Simulation summary

Crystal	Symmetry	System	Method	Remark	Result	lab value
GaAl3BAs5	R3m	-1.5% biaxial strain in the (0001) plane	DFT-PBEsol	-	calculated smallest direct gap 0.315 eV	-
HfZr$_{3}$P$_{2}$	I4mm	-	BLYP	-	formation energy -0.86 eV/atom	-
Al$_{3}$InP$_{3}$Sb	Pmm2	-	DFT-PBEsol	-	bulk modulus 72 GPa	-
fluorite-type PtSn2	Fm-3m	+2.4% biaxial strain in the (110) plane, other dimensions held	OFR2	-	density of states within about 0.2 eV of the Fermi level 0.362 states/eV per atom; mean Fermi velocity 8.699 10⁵ m/s; energy relative to the unstrained cell 18.16 meV/atom; mean in-plane stress, positive in tension 5.221 GPa	-
Cs$_{2}$AgAuTe$_{2}$	P$\bar{6}$m2	uniaxial strain ∥ [0001]: +0.5%	DFT-PBEsol	-	energy relative to the unstrained cell 0.087 meV/atom; uniaxial stress, positive in tension 0.155 GPa	-
LiCd$_{2}$AlSe$_{4}$	I$\bar{4}$2m	-	r2SCAN+D3(BJ)	-	volume 25.5 Å³/atom	-
Ga$_{5}$AlN$_{4}$P$_{2}$	P3m1	-	BEEF-vdW	-	density of states within about 0.4 eV of the Fermi level 0.061 states/eV per atom	-
Ti$_{2}$TaVGe$_{2}$	P$\bar{4}$m2	lattice fixed to that of Ti$_{2}$ZrVGe$_{2}$	DFT-HSE06	without LO-TO splitting	highest zone-center phonon frequency 298 cm-1	-
CaAl4O7	C2/c	-	mBEEF	-	formation energy -3.40 eV/atom	formation enthalpy = -4026 kJ/mol, or -3.477 eV/atom (298 K, Barin's thermochemical tables)
HfTi$_{3}$P$_{4}$	Pm$\bar{3}$m	-	DFT-PBEsol	-	volume 15.7 Å³/atom	-
SrPbTeO$_{6}$	P312	-	r2SCAN+rVV10	-	hole mass (harmonic mean over directions) 4.418 m_e	-
P$_{2}$Se$_{3}$	P$\bar{3}$m1	-	rMGGAC	-	calculated band gap 0.32 eV	-